{"compound": "Si2S3O", "space_group": "C2", "system": "+1% biaxial strain in the (010) plane", "method": "r²SCAN", "volume [Å³/atom]": 20.9}
{"compound": "Al5C3N", "space_group": "P63mc", "system": "-0.5% uniaxial strain along [11-20]", "experimental value": "unstrained Al5C3N (P63mc): volume = 11.22 Å³/atom (diffraction)", "method": "PBEsol", "volume [Å³/atom]": 11.3}
{"compound": "Nb₃WCN₂", "space_group": "Imm2", "method": "HSE06", "volume [Å³/atom]": 11.6}
{"compound": "KRb₂TlCl₆", "space_group": "R-3", "method": "WC", "volume [Å³/atom]": 31.7}
{"compound": "Ag2CdSnSe4", "space_group": "I-42m", "method": "B1WC", "volume [Å³/atom]": 27.1}
{"compound": "InAsS3Se", "space_group": "P1", "method": "SevenNet-l3i5 (machine-learned potential)", "volume [Å³/atom]": 28.9}
{"compound": "CoNi3Ga4Ge4", "space_group": "I-42m", "method": "PET-OMat-S (machine-learned potential)", "volume [Å³/atom]": 14.8}
{"compound": "Mo", "experimental value": "volume = 15.58 Å³/atom (diffraction)", "method": "revTPSS", "volume [Å³/atom]": 15.6}
{"compound": "MgZn₃Se₂Te₂", "space_group": "P3m1", "system": "(0001) in-plane biaxial strain of -2.4%", "method": "HSE06", "volume [Å³/atom]": 26.2}
{"compound": "Zr₂ZnAl", "space_group": "Pmmm", "method": "PBEsol", "volume [Å³/atom]": 18.3}
{"compound": "RbKCaSnO4", "space_group": "P2/m", "method": "r²SCAN", "volume [Å³/atom]": 15.3}
{"compound": "In₂Al₂NP₃", "space_group": "C2", "method": "PET-OMAD-S (machine-learned potential)", "volume [Å³/atom]": 19.7}
{"compound": "LiZn₂GaAl", "space_group": "F222", "method": "PBEsol", "volume [Å³/atom]": 17.2}
{"compound": "Pt₅InGe", "space_group": "P4/mmm", "method": "PET-MAD-S 1.6 (machine-learned potential)", "volume [Å³/atom]": 16.4}
{"compound": "Na₂CN₂", "space_group": "C2/m", "method": "PBEsol", "volume [Å³/atom]": 12.9}
{"compound": "Mg₆S₅Se", "space_group": "P-3m1", "method": "MACE-MPA-0 (machine-learned potential)", "volume [Å³/atom]": 18.2}
{"compound": "KNaBa₂Br₆", "space_group": "R3", "system": "(0001) in-plane biaxial strain of -0.75%", "method": "optPBE-vdW", "volume [Å³/atom]": 39.7}
{"compound": "PbGe₇", "space_group": "P-4m2", "method": "r²SCAN+SOC", "volume [Å³/atom]": 24.9}
{"compound": "Pt4Ag", "space_group": "C2/m", "method": "optPBE-vdW", "volume [Å³/atom]": 16.2}
{"compound": "InGaPAs", "space_group": "Pmm2", "system": "-1.2% [001] uniaxial strain", "method": "vdW-DF-C09", "volume [Å³/atom]": 24.5}
{"compound": "TaC", "space_group": "P-62m", "experimental value": "TaC (Fm-3m): volume = 11.04 Å³/atom (diffraction)", "method": "PET-OMAD-S (machine-learned potential)", "volume [Å³/atom]": 12.0}
{"compound": "CoNiGe₂Si₂", "space_group": "R-3m", "method": "HSE06", "volume [Å³/atom]": 13.6}
{"compound": "ZrSn₂S₂Se₄", "space_group": "P-3m1", "method": "rVV10", "volume [Å³/atom]": 25.5}
{"compound": "Ga₂PBi", "space_group": "I-42d", "method": "HSE06", "volume [Å³/atom]": 25.4}